HfTaAlC [P-3m1, trigonal], zinc-for-aluminum substitution (Zn_Al), 1 of 8 replaced by SevenNet-l3i5 (machine-learned potential) → substitution energy 0.6 eV
Ge5Si [P63mc, hexagonal], neutral germanium vacancy (V_Ge) (site 5 of 5), 48-atom host supercell, Ge-rich regime by MACE-MPA-0 (machine-learned potential) → formation energy 2.2 eV
(010) FeNiB2 surface [Pmc21, orthorhombic], film thickness 3.9 Å by PBE (remark: doubtful) → density of states within about 0.2 eV of the Fermi level 1.123 states/eV per atom
NbSTe [P-6m2, hexagonal], nitrogen-for-sulfur substitution (N_S), 1 of 8 replaced by PBE+D3(BJ) → substitution energy 1.8 eV
(10-10) hexagonal cadmium telluride surface, film thickness 8.1 Å by PBE → surface energy 0.2 J/m²
CdZn2S2Se [Imm2, orthorhombic], chlorine-for-selenium substitution (Cl_Se), 1 of 5 replaced by revPBE+D3(BJ) (remark: doubtful: it includes the strain energy of another functional's geometry) → substitution energy 0.8 eV
(001) B1 manganese monoxide surface, film thickness 13.3 Å by WC (remark: not the ground state; doubtful: it includes the strain energy of another functional's geometry) → surface energy 0.8 J/m²
Sb4Se3Te3 [Cm], sheet, 1 layer by PBE+D3(BJ) → mean electron effective mass 0.11 electron masses
bismuth telluride iodide [P3m1, trigonal], free-standing 2D crystal, N = 2 layers by r2SCAN+D3(BJ) → theoretical smallest direct gap 1.655 eV [lab value: bulk BiTeI (P-3m1): band gap = 0.38 eV]
gallium antimonide [I-4m2, tetragonal], tin-for-gallium substitution (Sn_Ga), doped with 12.5% tin by PBE → lattice constant a 5.616 Å, lattice constant c 3.148 Å, mean distance from the doped site to its 6 nearest neighbours 3.089 Å, change in volume per atom 2.815 %
Nb [Im-3m] by PBEsol → lattice constant a 3.275 Å [lab value: a = 3.3 Å (body-centred cubic, 300 K, X-ray diffraction)]
cadmium(II) chloride [P-4m2, tetragonal], free-standing 2D crystal, number of layers: 1 by r2SCAN+D3(BJ) → formation energy -1.2 eV per atom
beta-V2N [P-31m], neutral B interstitial, 27-atom cell, N-rich by PBEsol → formation energy 1.2 eV
(001) elemental silver surface [Fm-3m, cubic], film thickness 10.3 Å by PET-OMAD-S (machine-learned potential) → surface energy 1.2 J/m² [lab value: Ag (Fm-3m): mean surface energy = 1.14 J/m² (crystal-vapour)]
CrFeO3 [R-3], neutral Cr vacancy, 40-atom cell by PBE → net spin moment of the cell 18 μB, largest spin moment on one atom 3.797 μB
(010) TaNbAsP surface [Imm2, orthorhombic], film thickness 5.1 Å by PBEsol (remark: doubtful: it includes the strain energy of another functional's geometry) → surface energy 2.8 J/m²